Computed values

At the DFT-LDA level, PbCd5Se6 [C2/m] shows a volume of 22.6 Å³/atom. According to r²SCAN+rVV10, Sc4In2C [I4/mmm, tetragonal] has a volume of 21.2 Å³/atom. At the mBEEF level, NbVB4 [Pmmm, orthorhombic] (1 + 1 superlattice) shows a volume of 8.5 Å³/atom. Experimentally, CuBr (F-43m) at ambient pressure has a volume of 23.03 Å³/atom (diffraction). At the HSE06 hybrid DFT level, gamma-CuBr [F-43m] (at 2 GPa) shows a volume of 22.6 Å³/atom. At the PET-MAD-S 1.6 (machine-learned potential) level, ordered Mg0.5Zn0.5O [P63mc, hexagonal] (at 1.5 GPa) shows a volume of 11.7 Å³/atom. According to DFT (PBEsol), InAl5As3P3 [P3m1] (-3% biaxial strain in the (0001) plane) has a volume of 21.4 Å³/atom. Measurements on Sc2O3 (Ia-3) find a volume of 11.96 Å³/atom (diffraction). According to r2SCAN meta-GGA, Sc2O3 [Immm] has a volume of 12.5 Å³/atom. At the HSE06 hybrid DFT level, Cd2VO4 [C2/m, monoclinic] shows a volume of 13.2 Å³/atom. At the DFT (PBEsol) level, CsKPdGe2 [P-6m2, hexagonal] shows a volume of 41.1 Å³/atom. According to HSE06+D3(BJ), PN2Br5 [P1, triclinic] has a volume of 30.5 Å³/atom. At the HISS level, VCoGa2 [P4/mmm] shows a volume of 12.4 Å³/atom. According to WC, YGa6AlN8 [P-42m, tetragonal] has a volume of 12.1 Å³/atom. According to DFT (PBEsol), ordered Mg0.25Cd0.25Zn0.5Se [P-42m, tetragonal] has a volume of 24.6 Å³/atom. According to PET-OMat-S (machine-learned potential), HfCu4Al3 [P4/mmm] has a volume of 14.2 Å³/atom. According to revTPSS, TlGeSbCl6 [P312, trigonal] has a volume of 31.8 Å³/atom. At the N12 level, Sr2Ir [Fm-3m] shows a volume of 31.1 Å³/atom. According to r2SCAN meta-GGA, Ir2Ni [P-3m1, trigonal] (-2% uniaxial strain along [11-20]) has a volume of 13.0 Å³/atom. According to PET-OMAD-S (machine-learned potential), AlPd2 [I4/mmm, tetragonal] has a volume of 14.1 Å³/atom. In the lab, unstrained Cu3AsS4 (Pmn21) shows a volume of 18.27 Å³/atom (diffraction). According to PET-OMat-S (machine-learned potential), Cu3AsS4 [P-43m, cubic] (-2% uniaxial strain along [110]) has a volume of 18.5 Å³/atom. At the HSE06 hybrid DFT level, CuPb2As3 [Cc, monoclinic] shows a volume of 27.4 Å³/atom. According to r²SCAN-L, GeSe2 [P3121] has a volume of 27.2 Å³/atom. According to r²SCAN+rVV10, Sc3InO [Pm-3m] has a volume of 17.3 Å³/atom. At the r²SCAN+D3(BJ) level, ordered Zr0.5Ti1.5N [Imma, orthorhombic] (at 8 GPa) shows a volume of 12.6 Å³/atom. According to r2SCAN meta-GGA, CuAuZnGeSe4 [I-4, tetragonal] has a volume of 23.1 Å³/atom.